In the lab, La2CuS4 (P21/c) shows a volume of 21.90 Å³/atom (diffraction). According to SevenNet-0 (machine-learned potential), La2CuS4 (I4/mmm) has a volume per atom of 21.9 Å^3/atom.

At the PBE+D3(BJ) level, ordered AlSeCl0.5Br0.5 (No. 25) ((001)-plane biaxial strain: -2.4%) shows a volume per atom of 21.9 Å^3/atom.

As measured, CuI (F-43m) has a volume of 27.74 Å³/atom (diffraction). At the DFT-LDA level, CuI (P3m1) shows a volume per atom of 24.8 Å^3/atom.

At the GGA-PBEsol level, NbMo3C2N2 (No. 156) (uniaxial strain ∥ [11-20]: -0.8%) shows a volume per atom of 10.2 Å^3/atom.

According to PET-MAD-S 1.6 (machine-learned potential), ordered SrZr0.5Ti0.5O3 (No. 87) has a volume per atom of 12.9 Å^3/atom.

Measurements on unstrained SiO2 (P3221) find a volume of 13.03 Å³/atom (diffraction). According to Tersoff (force field), alpha-quartz SiO2 (P3221) (-3% biaxial strain in the (0001) plane) has a volume per atom of 13.3 Å^3/atom.

In the lab, MgTe (P63mc) shows a volume of 33.00 Å³/atom (diffraction). At the GGA-PBEsol level, NiAs-type magnesium telluride (No. 194) shows a volume per atom of 25.8 Å^3/atom.

According to MACE-MPA-0+D3(BJ) (machine-learned potential), Bi3SbTe6 (R3m) has a volume per atom of 33.3 Å^3/atom.